Calculated properties

* TiAu4 in I4/m: SCAN average volume per atom 16 Å3/atom
* Ni2IrCuAl2 in P-4m2: PW91 (remark: doubtful: it includes the strain energy of another functional's geometry) formation enthalpy -0.1 eV atom⁻¹
* zirconium silicate (ZrSiO4) in F-43m: r2SCAN (remark: doubtful: it includes the strain energy of another functional's geometry) formation enthalpy -3.2 eV atom⁻¹ [measured: ZrSiO4 (zircon, I41/amd): formation enthalpy = -486 kcal/mol (298 K)]
* ordered PdNiGe0.5Si1.5 in Pm: LDA D(E) averaged from about 0.2 eV below to about 0.2 eV above E_F 0.302 states/eV per atom
* ordered ZnS0.5Se0.5 in P3m1: PBEsol average volume per atom 21 Å3/atom
* ordered Sn0.5Si0.5O2 in Cmmm: PBEsol+D3(BJ) calculated direct band gap 1.766 eV
* matlockite (PbFCl) in P4/nmm: r2SCAN (remark: without LO-TO splitting) highest optical phonon frequency at Γ 295 cm-1
* Rb2VPAs in Immm: PBEsol net spin moment 0.4 μB/atom
* Sr4ScNbSe8 in C2/m: PBE Se-site bond distance averaged over the first neighbor shell 2.668 Å
* rocksalt calcium telluride: PBE average volume per atom 33 Å3/atom [measured: volume = 31.93 Å³/atom (diffraction)]
* Si2GeO6 in C2, -1% uniaxial strain along [010]: r2SCAN calculated band gap 5.3 eV
* EuBi2O4Cl in P4/mmm, on the lattice of EuBi2O4Br: PBE D(E) averaged from about 0.2 eV below to about 0.2 eV above E_F 0.542 states/eV per atom, spin polarisation near the Fermi level 100 %, max. atomic spin moment m_s 6.014 Bohr magnetons
* Ta6RhPt in P4/mmm, on the lattice of W6RhPt: PBE calculated band gap 0.0 eV
* ordered Cd0.5Mg0.5S in P-6m2: HSE06 calculated band gap 1.9 eV
* CaSrSn2O6 in I-42m: rigid-ion Morse (force field) average volume per atom 13 Å3/atom
* BaPbTi2O6 in Pmm2: PBEsol (remark: doubtful) effective mass of electrons 0.68 m_0